Simulation summary

rutile GeO2 (P42/mnm), -0.75% uniaxial strain along [001] | DFT (PBEsol) | static permittivity 14.0; vs measured: unstrained GeO2 (P42/mnm): static permittivity 14.5 (single crystal, in the basal plane, infrared reflectance)
fresnoite (Ba2TiSi2O8), +4.5% (001) biaxial strain | r2SCAN meta-GGA | hole mass (harmonic mean over directions) 2.671 m_e | mean in-plane stress, positive in tension 9.849 GPa
CdCl2-type nickel iodide (R-3m) | rev-vdW-DF2 | volume 28.0 Å³/atom
antiperovskite ErRh3C | revPBE+U | theoretical band gap 0.00 eV
Co1 Sb9 Zr5 (P4/n) | DFT (PBE) | largest spin moment on one atom 0.000 μB
Cd1 Ge2 Sn1 Te5 (P3m1), in the ZnGe2SnTe5 lattice | rev-vdW-DF2 | theoretical band gap 0.00 eV
Cs3 Nb2 O9 Ta1 (Cm), in the Rb3TaNb2O9 lattice | HSE06@PBE | theoretical band gap 3.90 eV
O4 Ti1 W1 (Cmmm), +3% (010) biaxial strain | DFT (PBEsol) | volume 11.3 Å³/atom
wurtzite indium phosphide (P6_3mc) | GW (G₀W₀@PBE) | theoretical band gap 1.34 eV; vs measured: InP (P63mc): band gap 1.42 eV (nanostructure, 300 K, photoluminescence)
half-Heusler lithium zinc arsenide (F-43m) | PBEsol+D3 | theoretical band gap 0.89 eV; vs measured: band gap 1.5 eV (direct)
Nb1 O8 V2 W1 (P2/m), uniaxial strain ∥ [100]: +2%, transverse dimensions constant | revPBE | density of states within about 0.4 eV of the Fermi level 0.474 states/eV per atom | spin polarisation near the Fermi level 74.83 % | largest spin moment on one atom 1.694 μB
γ-Si3N4 (Fd-3m) | DFT (PBE) (remark: doubtful: it includes the strain energy of another functional's geometry) | energy of formation -0.87 eV/atom; vs measured: formation enthalpy -776 kJ/mol, or -1.149 eV/atom (powder, oxide melt drop solution calorimetry)
Cl2 N2 Pb2 Si1 (C2/m), at p = 6 GPa | HSE06@PBE | theoretical smallest direct gap 3.323 eV
B7 C1 Cr1 Fe1 (Pm) | MACE-MPA-0 (machine-learned potential) | energy of formation -0.12 eV/atom
ordered Cd0.5Zn0.5O (P3m1), +1.5% biaxial (0001) strain at constant perpendicular cell length | DFT (PBE) | mean distance to the nearest neighbour 2.067 Å | shortest distance from O to its first shell of neighbours 1.984 Å | longest distance from O to its first shell of neighbours 2.256 Å
PtSi (platinum silicide) (P2_13), in the CoSi lattice | DFT (PBEsol) (remark: doubtful) | density of states within about 0.2 eV of the Fermi level 0.235 states/eV per atom
ordered Hf0.75Ti0.25O2 (I-42m) | DFT (PBE) | volume 11.1 Å³/atom
Co1 Pt1 Se2 (R-3m) | PET-OMAD-S (machine-learned potential) | bulk modulus 108 GPa
Fe1 Pt1 (R-3m) | DFT (PBE) | net moment 1.57 μB/atom; vs measured: Fe1 Pt1 (P4/mmm): net moment 1.7 μB/atom
Al2 Ga1 N3 (I4/mmm) | DFT (PBEsol) | hole mass (harmonic mean over directions) 0.708 m_e | shear modulus (Hill average) 195.6 GPa | Young's modulus (Hill average) 466.7 GPa | elastic constant C11 569.7 GPa | elastic constant C12 19.28 GPa
Pb2ZnSSe2 (I-4m2) | r2SCAN meta-GGA (remark: doubtful) | mean electronic relative permittivity 7.659 | long-wavelength refractive index (mean over directions) 2.768
Cu5 O6 Zn1 (Amm2) | r2SCAN meta-GGA | energy of formation -0.73 eV/atom
Hf1 Se2 Sn1 Te2, 2D form | DFT (PBE) | mean distance to the nearest neighbour 2.768 Å | height between the outermost atoms 3.713 Å | lattice constant a 3.860 Å | lattice constant b 6.976 Å | mean distance from the Sn site to its 6 nearest neighbours 2.856 Å
O6 Ru1 Sr2 Zr1 (P4/mmm) | r2SCAN meta-GGA | density of states at the Fermi level 0.243 states/eV per atom | spin polarisation near the Fermi level -90.17 % | largest spin moment on one atom 1.186 μB